First-principles data

Cd₂S₂SeZn (space group No. 156) was studied in PBE, where its lattice constant a equals 4.122 Å, its lattice constant c equals 10.23 Å, its density equals 4.781 g/cm³, its mean distance to the nearest neighbour equals 2.506 Å and its shortest distance between two atoms equals 2.470 Å. An atomically thin sheet of HfS₃TeZr was studied in HSE06 (remark: doubtful), where its ionization potential equals 5.4 eV. Pb on the In site in ordered Sc₀.₇₅In₀.₂₅N (space group No. 123) (1 of 4 replaced) was studied in MACE-MPA-0 (machine-learned potential), where its substitution energy equals 2.1 eV. MgPtO2 (space group R-3m) was studied in WC, where its density of states within about 0.2 eV of the Fermi level equals 0.900 states/eV per atom and its mean Fermi velocity equals 2.677 10⁵ m/s. Pb on the Al site in AlCuTi₂ (space group No. 123) (with 25% lead) was studied in LDA, where its density of states within about 0.4 eV of the Fermi level equals 1.000 states/eV per atom. Within PBEsol, the (010) Ge₅Sn surface (space group No. 44) (12.4 Å slab, dangling bonds saturated with H) is found to have an ionization potential of 4.2 eV. AsNb₃ (space group No. 223) was studied in PBEsol, where its density of states within about 0.4 eV of the Fermi level equals 0.558 states/eV per atom. Within PBE, CdMg₂Pr (space group No. 225) is found to have a formation energy of -0.2 eV/atom. the (100) PdSi₂Ti surface (space group No. 31) (slab thickness = 3.9 Å) was studied in PBEsol, where its work function equals 4.6 eV. Within PET-OMat-S (machine-learned potential), Zr4PtPd3Ge4 (space group Pm) is found to have a bulk modulus of 150 GPa. The (001) surface of β-tin Si (space group I41/amd) (10.6 Å film) was studied in PW91 (remark: doubtful), where its density of states within about 0.2 eV of the Fermi level equals 0.339 states/eV per atom. the (100) Al₃CuGd surface (space group No. 107) (slab thickness = 4.1 Å) was studied in PBEsol, where its surface energy equals 1.5 J/m2. O3-NaO₂Sc was studied in PBE, where its lattice constant a equals 3.177 Å and its lattice constant c equals 16.41 Å. Experiment gives it a = 3.166, c = 16.27 Å (diffraction). Within PBE+D3(BJ), an atomically thin sheet of ordered Hf₀.₆Zr₀.₄S₂ (space group No. 12) (layer count 2) is found to have a mean distance to the nearest neighbour of 2.546 Å, a height between the outermost atoms of 8.701 Å and a mean spacing of the layers of 5.772 Å. Within PBEsol, the (100) AgAlCo₄Ti₂ surface (space group No. 65) (slab thickness = 9.1 Å) is found to have a surface energy of 2.5 J/m2. The (100) surface of In2BSb3 (space group Imm2) (8.4 Å film) was studied in r2SCAN, where its ionization potential equals 4.6 eV. The (100) surface of PdAg3 (space group I4/mmm) (8.2 Å film) was studied in LDA (remark: doubtful: it includes the strain energy of another functional's geometry), where its surface energy equals 1.4 J/m2. The neutral As vacancy (site 3 of 5) in ordered In₀.₈Al₀.₂As (space group No. 8) (30-atom simulation cell) was studied in mBJ (remark: doubtful), where its net spin moment of the cell equals 0.000 μB and its largest spin moment on one atom equals 0.000 μB. Within PBE, the neutral As vacancy in AsSSe₂Tl₃ (space group No. 8) (28-site supercell, all Δμ = 0 relative to the elemental phases) is found to have a formation energy of 1.7 eV. Within PBE+D3, an atomically thin sheet of antimony telluride (space group No. 166) (number of layers: 1) is found to have a computed smallest direct gap of 1.019 eV. Within rigid-ion Morse (force field), Ge₂MgO₆Zn (space group No. 8) is found to have a shear modulus (Hill average) of 66.74 GPa, a Young's modulus (Hill average) of 169.7 GPa, a highest zone-centre vibration of the computed cell of 887.5 cm⁻¹ and an energy of mixing from MgGeO3 and ZnGeO3 in the C2/m structure of 0.430 meV/atom. Within PBEsol, Cd₃InPt₂Zn₂ (space group No. 107) is found to have a formation energy of -0.2 eV/atom. Within PBE, the (110) surface of fluorite-type CoSi2 (space group Fm-3m) (9.4 Å film) is found to have a work function of 4.8 eV. In the lab, CoSi2 (Fm-3m) shows a work function of 4.77 eV (photoemission in ultrahigh vacuum). Within LDA, the (010) MoP₂Ti surface (space group No. 44) (slab thickness = 8.2 Å) is found to have a density of states within about 0.2 eV of the Fermi level of 0.671 states/eV per atom. B₄Mn₄TiV₃ (space group No. 38) was studied in SevenNet-l3i5 (machine-learned potential), where its formation energy equals -0.5 eV/atom. Pd on the Cu site in Be₈CdCu₂Mg (space group No. 115) (1 of 8 replaced) was studied in r2SCAN (remark: doubtful), where its density of states within about 0.4 eV of the Fermi level equals 0.143 states/eV per atom. Within PET-OMAD-S (machine-learned potential), S on the N site (next to 2 Mo and 4 Ti) in MoN₅Ti₄ (space group No. 12) (1 of 15 replaced) is found to have a substitution energy of 2.0 eV. the (110) L10 CoNi surface (slab thickness = 6.9 Å) was studied in LDA, where its density of states within about 0.2 eV of the Fermi level equals 1.380 states/eV per atom, its spin polarisation near the Fermi level equals -73.05 % and its largest spin moment on one atom equals 1.818 μB. Within PBEsol+D3(BJ), the (110) rock-salt zinc oxide surface (space group No. 225) (slab thickness = 9.0 Å) is found to have an ionization potential of 4.9 eV. In the lab, ZnO (P63mc) shows an ionisation energy of 7.82 eV (photoemission threshold). Within PET-MAD-S 1.6 (machine-learned potential), the (112̄0) CdLi₄P₂ surface (space group No. 166) (slab thickness = 8.7 Å) is found to have a surface energy of 0.6 J/m2. the (101̄0) wurtzite gallium arsenide surface (slab thickness = 6.9 Å) was studied in PBE, where its electron affinity equals 3.8 eV. In experiments on GaAs (F-43m), the electron affinity is 4.07 eV (p-type). the (110) ordered PbTe₀.₅S₀.₅ surface (space group No. 123) (slab thickness = 6.3 Å) was studied in r2SCAN, where its ionization potential equals 4.5 eV.